Calculated properties

Crystal & Space group & experiment & Method & Result \\
\hline
BiO(IO3) & P21/c & - & DFT-r2SCAN & high-frequency relative permittivity 5.27 \\
cubic Zn7Al & Fm-3m & - & DFT-PBEsol & isochoric thermal pressure coefficient γ_V at 300 K calculated with PBEsol 6.66 MPa/K; PBEsol Bα² (α = mean linear CTE at 300 K) 54.1 J/(m³ K²) \\
PrOs2B2 & Fddd & - & PET-OMat & isochore slope dP/dT at 300 K computed with a machine-learned force field 1.68 MPa/K \\
Th3Pd4 & R-3 & - & DFT-r2SCAN & atomic volume 22.8 Å³/atom \\
CrB-type YSi & Cmcm & - & DFT-PBEsol & 300 K nanowire resistivity for a square cross section 8 nm on a side 16.6 μΩ·cm \\
rhombohedral CuSb3 & R-3m & - & r2SCAN+rVV10 & crystal density 7.50 g/cm³; decomposition energy ΔE_d (compound minus competing phases) 123 meV per atom; E_coh 3.01 eV/atom; electronic DOS g(E_F) 0.46 per eV per atom \\
orthorhombic BiMg2O2(PO4) & Pnma & volume 12.25 Å³/atom (diffraction) & DFT-r2SCAN & atomic volume 12.3 Å³/atom \\
monoclinic LiHgO & C2/m & - & r2SCAN with independent particles and HSE06's gap & polarization anisotropy of the absorption onset 0.96 eV \\
La4Si3 & C2/c & - & DFT-r2SCAN & atomic volume 28.7 Å³/atom \\
monoclinic LiAlH4 (lithium aluminum hydride) & P21/c & - & DFT-HSE06 & calculated minimum direct band gap 5.45 eV \\
chalcopyrite CuBSe2 & - & - & DFT-r2SCAN & crystal density 5.71 g/cm³; decomposition energy ΔE_d (compound minus competing phases) 37 meV per atom; E_coh 3.97 eV/atom \\
tetragonal PdMoO4 & P42/m & - & DFT-HSE06 & magnetization M 0.00 μB/atom \\
Suzuki-type Na6CdCl8 & - & - & DFT-r2SCAN & ΔH_f -1.96 eV/atom \\
orthorhombic V8Al3B6 & Cmmm & - & DFT-r2SCAN & largest atom-resolved magnetic moment 2.19 μ_B; saturation magnetisation μ_0M_s 0.00 T; magnitude of the spin polarisation of the Fermi-level density of states 0.0 %; energy by which FM order is favored over the best competing order -147 meV per magnetic atom \\
antifluorite rubidium telluride & Fm-3m & - & DFT-r2SCAN & electronic dielectric permittivity ε_el (r2SCAN meta-GGA) 3.21 \\
BaPb2S3 & Cmcm & - & r2SCAN+rVV10 & larger of the average electron and hole effective masses 0.33 m_e \\